We ran PET-OMAD-S (machine-learned potential) on PbHgSe₂ in Pnma and found that its average volume per atom is 27.0 Å3/atom.
We ran GGA-PBEsol on Au₃Ga₃S₃Te₂Se in Cm and found that its average volume per atom is 24.0 Å3/atom.
When Sr₄Cu₄TeSSe₄ in P-1 is calculated with r2SCAN meta-GGA, the average volume per atom is 25.7 Å3/atom.
We ran r2SCAN meta-GGA on Cd₂Zn₂Se₃Te in C2 (+1% (001) biaxial strain) and found that its average volume per atom is 27.3 Å3/atom.
We ran MS2 on MgIr₂CoC in P4/mmm and found that its average volume per atom is 12.6 Å3/atom.
We ran DFT-LDA on VPd₅As in P4/mmm and found that its average volume per atom is 14.7 Å3/atom.
We ran GGA-PBEsol on Fe₃CoNi₄ in C2/m and found that its average volume per atom is 10.7 Å3/atom.
When CaNiCoC₂ in I-4m2 is calculated with MS-PBEl, the average volume per atom is 11.6 Å3/atom.
We ran MEAM (force field) on hexagonal close-packed nickel ([0001] axis strained uniaxially by +3%) and found that its average volume per atom is 11.2 Å3/atom. As measured, unstrained Ni (Fm-3m) has a volume of 10.94 Å³/atom (diffraction).
When Mn₃Hg₃S₄Te₂ in P3m1 is calculated with MACE-MPA-0 (machine-learned potential), the average volume per atom is 27.8 Å3/atom.
We ran vdW-DF3-opt2 on CuGeOS in P4/nmm and found that its average volume per atom is 17.6 Å3/atom.
When ZrPb₂ in Fddd is calculated with r2SCAN meta-GGA, the average volume per atom is 27.5 Å3/atom.
When Nb3AlN2 in P63/mmc is calculated with HSE06 hybrid DFT, the average volume per atom is 12.9 Å3/atom.
We ran PET-MAD-S 1.6 (machine-learned potential) on MgLa₃Ru in Pm-3m and found that its average volume per atom is 33.7 Å3/atom.
When LiCoCl₃ in Cmc2₁ (NSP calculation) is calculated with rev-vdW-DF2, the average volume per atom is 20.4 Å3/atom.
We ran rSCAN on PdGa in Pm-3m and found that its average volume per atom is 14.5 Å3/atom. Measurements on PdGa (P213) find a volume of 14.68 Å³/atom (295 K, diffraction).
When Sn₂Pb₇Si in Cm is calculated with r2SCAN meta-GGA, the average volume per atom is 38.0 Å3/atom.
When V4InC2As in P-6m2 is calculated with r2SCAN meta-GGA, the average volume per atom is 12.5 Å3/atom.
We ran HSEsol+SOC on Al₂SiSe in R-3m and found that its average volume per atom is 18.0 Å3/atom.
We ran r2SCAN meta-GGA on AgInSn in C2/m and found that its average volume per atom is 24.8 Å3/atom.
We ran GGA-PBEsol on K2CaZrSe4 in P2/m and found that its average volume per atom is 27.2 Å3/atom.
When C₉H₃F₂NO₂S in C2/c is calculated with r2SCAN+D4, the average volume per atom is 11.6 Å3/atom.
We ran r2SCAN meta-GGA on Hf₂Si₅C₇ in R3m and found that its average volume per atom is 11.9 Å3/atom.
When ScFeC₂ in P4/nmm is calculated with mBEEF (remark: doubtful), the average volume per atom is 10.3 Å3/atom.